First-principles data

## Ti₆Al₄Bi (space group #129)
r2SCAN meta-GGA results
mean atomic volume: 17.2 A^3/atom

## NaGdZn₆Ni₁₂O₃₂ (space group #8)
r2SCAN+U results
mean atomic volume: 10.0 A^3/atom

## thorium disulfide (ThS₂) (space group #164)
r2SCAN+rVV10 results
theoretical density: 5.50 g/cm^3
cohesive energy per atom: 6.29 eV/atom
observed: ThS2 (C23, Pnma): density 7.234 g/cm³; ThS2 (Pnma): cohesive energy 6.15 eV per atom (heats of formation)

## MnHfTe (space group #129)
r2SCAN meta-GGA results
remark: the magnetic order is undecided
max. atomic moment: 3.60 Bohr magnetons
μ_0M_s: 0.48 T
Fermi-level spin polarization magnitude: 36 %

## Co3RuPd2 (space group P-3m1)
r2SCAN meta-GGA results
mean atomic volume: 12.8 A^3/atom

## RbPt₂IrSe₆ (space group #193)
r2SCAN+rVV10 results
magnetization M: 0.00 μB per atom

## ReCoSi (space group #62)
r2SCAN meta-GGA results
formation energy: -0.26 eV/atom

## LuIr₂B₂ (space group #139)
GGA-PBEsol results
bulk modulus: 186 GPa

## Ca₆MnO₈(2 1 0) surface (space group #225)
r2SCAN meta-GGA results
E_surf: 1.21 J m-2

## TaV2C2 (space group R-3m)
r2SCAN meta-GGA results
magnetization M: 0.00 μB per atom

## scandium nitride (ScN) (space group #194)
r2SCAN meta-GGA results
formation energy: -2.05 eV/atom
observed: ScN (Fm-3m): formation enthalpy -284.5 kJ/mol, or -1.474 eV/atom (single crystal, 298 K)

## Al₂TaSe₄ (space group #164)
r2SCAN+rVV10 results
max. atomic moment: 0.85 Bohr magnetons
μ_0M_s: 0.00 T
Fermi-level spin polarization magnitude: 0.00 %
magnetic energy difference ΔE = E_other − EFM (lowest-energy other order): -55 meV per magnetic atom

## OsIr₂(0 0 1) surface (space group #63)
r2SCAN meta-GGA results
WF: 5.54 eV

## Mg₂Ga₂O₃ (space group #166)
r2SCAN meta-GGA results
magnetization M: 0.00 μB per atom

## RbKSeO₃ (space group #164)
r2SCAN meta-GGA results
theoretical density: 3.51 g/cm^3
signed distance to the hull of all other phases (positive above): -7 meV atom⁻¹
cohesive energy per atom: 3.72 eV/atom

## La₂SnO (space group #14)
r2SCAN meta-GGA results
bulk modulus: 54 GPa

## TaWBC (space group Cmcm), (010) surface
r2SCAN meta-GGA results
remark: on (010), O next to Ta, H to C
r²SCAN co-adsorption energy of adjacent H₂O fragments: -0.77 eV

## TiPtGa (space group #194)
r2SCAN meta-GGA results
theoretical density: 11.33 g/cm^3
signed distance to the hull of all other phases (positive above): 17 meV atom⁻¹
cohesive energy per atom: 5.29 eV/atom
total DOS at the Fermi energy: 0.43 per eV per atom

## PdH₂TeO₆ (space group #1)
HSE06 hybrid DFT results
calculated direct band gap: 3.46 eV

## CuBO2 (space group I-42d)
r2SCAN meta-GGA results
magnetization M: 0.00 μB per atom

## MgCdZn₂S₄(1 0 3) surface (space group #121)
r2SCAN meta-GGA results
E_surf: 0.70 J m-2

## BiCu₂₄As₇SeS₃₁ (space group #8)
r2SCANh results
calculated band gap Eg: 0.35 eV

## GeSi₇ (space group #51)
the study of doping limits (r2SCAN, against HSE06's band edges) results
n-type dopability limit below the conduction-band minimum (CBM): -1.08 eV

## Rb₂Ba₂Ca₃H₁₂ (space group #148)
PBEsol ΔSCF, scaled to measurement results
estimated position of the lowest-energy 4f–5d absorption of trivalent cerium: 2.40 eV